Computed values

SiO2 [P6222] by LDA -> average volume per atom 13.6 Å^3/atom; vs measured: volume 13.23 Å³/atom (diffraction)
In3AuZr2 [R-3m] by SOGGA11 -> average volume per atom 22.2 Å^3/atom
WSrO4 [P2/c] by GGA-PBEsol -> calculated Eg 3.20 eV
BaAuRhP2 [I-4m2] by r²SCAN (remark: without LO-TO splitting) -> highest optical phonon frequency at Γ 290 cm^-1
YRuZn4 [F-43m] by HISS+SOC -> calculated Eg 0.00 eV
AlRhMg2 [P63/mmc] by HISS -> N(E) within ~0.2 eV of EF 0.454 states/eV per atom
Al5Ru2Ti [Pmmm] by GGA-PBEsol -> N(E) within ~0.2 eV of EF 0.342 states/eV per atom, Hill shear modulus 66.69 GPa, E_VRH 175.5 GPa, Poisson's ratio (Hill) 0.316, polycrystalline P-wave velocity 6.640 km s⁻¹, transverse elastic wave velocity in the polycrystal 3.444 km s⁻¹
Ga4Rh2Sc [R-3m] by PBEsol+DMFT -> highest long-lived on-site d-electron moment in the paramagnetic (PM) phase 0.033 μ_B, largest equal-time local magnetic moment of any d shell 1.178 μ_B, mass enhancement m*/m 1.031
Al6Ge5 [R-3c] by r²SCAN+D3(BJ) (remark: doubtful: it includes the strain energy of another functional's geometry) -> formation energy per atom 0.06 eV per atom
Ba4Ca2SnGeTe8 [C2/m], +4.5% shear strain between [001] and [010] by r²SCAN (remark: doubtful) -> harmonic average of the effective mass of holes over crystal directions 0.793 mₑ
Mo2WS6, 2D sheet, isotropic in-plane strain of +4.5% by HISS -> calculated Eg 1.15 eV
Cu6Co [C2/m] by MACE-MPA-0 (machine-learned potential) -> Hill shear modulus 53.03 GPa, E_VRH 141.1 GPa, Poisson's ratio (Hill) 0.330, polycrystalline P-wave velocity 4.871 km s⁻¹, transverse elastic wave velocity in the polycrystal 2.454 km s⁻¹, Debye temperature (elastic) 359.2 K
TiNbMo5 [Fmm2], +0.5% uniaxial strain along [010] by MACE-MPA-0 (machine-learned potential) -> strain energy per atom 0.266 meV/atom, uniaxial normal stress (compression negative) 1.055 GPa
open-framework Si (Si24) [Cmcm], +1.6% uniaxial strain along [001] by HSE06 -> average volume per atom 21.8 Å^3/atom; vs measured: unstrained Si (Fd-3m): volume 20.02 Å³/atom (298 K, diffraction)
MoBaSe3 [P63/mmc], at 4 gigapascals by r²SCAN -> average volume per atom 24.4 Å^3/atom
ordered In0.125Ga0.875Se0.875S0.125 [P3m1], +1% equibiaxial strain in (0001) by LDA -> calculated lowest direct bandgap 0.472 eV